Formula, Symmetry, Case, experimental value, Functional, Remark, Highest optical phonon frequency at Γ [cm-1]
TaHfS3Se, No. 156, -, -, rVV10, without LO-TO splitting, 333
open-framework Si (Si24), Cmcm, -1.6% uniaxial strain along [010], unstrained Si (Fd-3m): highest zone-centre phonon 520 cm⁻¹ (Raman scattering), LDA, without LO-TO splitting, 546
TiTa2W3, No. 35, -, -, PET-OMAD-S (machine-learned potential), without LO-TO splitting, 212
Sn2GeSi5, P3m1, +1.6% biaxial strain in the (0001) plane, -, HSE06, without LO-TO splitting, 465
Ag2HgSnS3Se, Cm, +2% uniaxial strain along [010], -, r2SCAN, without LO-TO splitting, 326
Y2ZrO5, No. 36, fixed Bi2ZrO5 cell, -, PBEsol, without LO-TO splitting, 811
Mg3Ga2O6, No. 160, -, -, r2SCAN, without LO-TO splitting, 706
InNbF6, Fm-3m, -, -, SevenNet-0 (machine-learned potential), without LO-TO splitting, 610
LaTi2InC, No. 123, -, -, PBEsol, without LO-TO splitting, 537
Li2TlPO4, No. 121, uniaxial strain ε = -0.5% along [100], -, HSE06, without LO-TO splitting, 1000
MgHf4InC2, No. 187, -, -, SevenNet-0 (machine-learned potential), without LO-TO splitting, 495
Co2FeAl, No. 225, uniaxial strain ε = +1.5% along [111], -, SevenNet-0 (machine-learned potential), without LO-TO splitting, 315
Pt2SiGe3, No. 156, fixed Sn2SiGe3 cell, -, PET-OMat-S (machine-learned potential), "doubtful: a control may not isolate what it is meant to, or may not be quite as described; without LO-TO splitting", 344
BeZnSeTe, No. 160, "uniaxial ε_[1-100] = +4.5%, ε_⊥ = 0", -, PBEsol, without LO-TO splitting, 502
Pb3O4, No. 14, -, "Pb3O4 (minium, P42/mbc): highest zone-centre phonon 548 cm⁻¹ (powder, 295 K, micro-Raman)", r2SCAN+rVV10, without LO-TO splitting, 617
Na2PtS2, No. 71, -, -, WC, without LO-TO splitting, 352
BaLaNO, R3m, +0.5% biaxial strain in the (10-10) plane, -, HSE06, without LO-TO splitting, 459
NS, No. 14, -, -, rVV10, without LO-TO splitting, 897
TaWSe3Te, No. 156, -, -, rVV10, without LO-TO splitting, 273
SiGe, No. 156, P = 1.5 GPa, "Si0.5Ge0.5 (diamond-type random alloy, Fd-3m): highest zone-centre phonon 490 cm⁻¹ (film, 300 K, Raman scattering)", PET-OMAD-S (machine-learned potential), without LO-TO splitting, 410
Ag2CdZn3AlGaS8, No. 1, -, -, PBEsol, without LO-TO splitting, 435
PtNiS4, No. 10, -, -, r2SCAN+D3(BJ), without LO-TO splitting, 364
ZrSn2S2Se4, No. 156, -, -, rVV10, without LO-TO splitting, 295
K2Li2SeTe, No. 99, -, -, LDA, without LO-TO splitting, 362
GeHgSe2, R3m, on the lattice of SnHgSe2, -, r2SCAN+rVV10, without LO-TO splitting, 206
RbMgSbCl6, P312, -, -, PET-OMAD-S+D3(BJ) (machine-learned potential), without LO-TO splitting, 302
CsZnBiF6, No. 149, biaxially strained by -0.5% in the (10-10) plane, -, r2SCAN, without LO-TO splitting, 436
beta-BaZrF6, -, -, -, PBEsol, without LO-TO splitting, 549
CaCdZn2S4, No. 38, uniaxial strain ε = +0.75% along [100], -, PBEsol, without LO-TO splitting, 320
V4CrMo3, No. 69, -, -, HSE06, without LO-TO splitting, 315
BiGaF6, No. 148, "(11-20) in-plane biaxial strain of +1%, no out-of-plane cell relaxation", -, PBE0+SOC, without LO-TO splitting, 603
Lu2Hf2O7, C2/m, -, -, MACE-MPA-0 (machine-learned potential), without LO-TO splitting, 831